## F5 Hf1 Li1 [I-4]
r²SCAN results
remark: without LO-TO splitting
highest-frequency Γ mode without LO–TO splitting: 625 cm⁻¹

## Cs2 I3 K7 O3 [P4/mmm]
r2SCAN+rVV10 results
remark: without LO-TO splitting
highest-frequency Γ mode without LO–TO splitting: 320 cm⁻¹

## NaSrAs [Pnma]
r2SCAN+rVV10 results
remark: without LO-TO splitting
highest-frequency Γ mode without LO–TO splitting: 207 cm⁻¹

## half-Heusler ZrPtSn
r²SCAN results
remark: without LO-TO splitting
highest-frequency Γ mode without LO–TO splitting: 191 cm⁻¹

## CdIBr [Pmmn]
r2SCAN+rVV10 results
remark: without LO-TO splitting
highest-frequency Γ mode without LO–TO splitting: 155 cm⁻¹

## AgLuTe2 [R-3m]
r²SCAN results
remark: without LO-TO splitting
highest-frequency Γ mode without LO–TO splitting: 135 cm⁻¹

## dysprosium orthogallate (DyGaO3) [P63cm]
r²SCAN results
remark: without LO-TO splitting
highest-frequency Γ mode without LO–TO splitting: 725 cm⁻¹

## magnesium metaphosphate (MgP2O6) [C2/c]
r2SCAN+rVV10 results
remark: without LO-TO splitting
highest-frequency Γ mode without LO–TO splitting: 1351 cm⁻¹

## Bi1 F7 Ra2 [Cm]
r²SCAN results
remark: without LO-TO splitting
highest-frequency Γ mode without LO–TO splitting: 454 cm⁻¹

## SiO2 [Pmn21]
r2SCAN+rVV10 results
remark: without LO-TO splitting
highest-frequency Γ mode without LO–TO splitting: 1226 cm⁻¹
lab value: SiO2 (rutile (stishovite), P42/mnm): highest zone-centre phonon = 967 cm⁻¹ (Raman scattering)

## Na3 Ta1 Te4 [I-43m]
r2SCAN+rVV10 results
remark: without LO-TO splitting
highest-frequency Γ mode without LO–TO splitting: 209 cm⁻¹

## lead diiodide (PbI2) [Pnma]
r2SCAN+rVV10 results
remark: without LO-TO splitting
highest-frequency Γ mode without LO–TO splitting: 105 cm⁻¹
lab value: PbI2 (P-3m1): highest zone-centre phonon = 93.97 cm⁻¹ (film, Raman spectroscopy)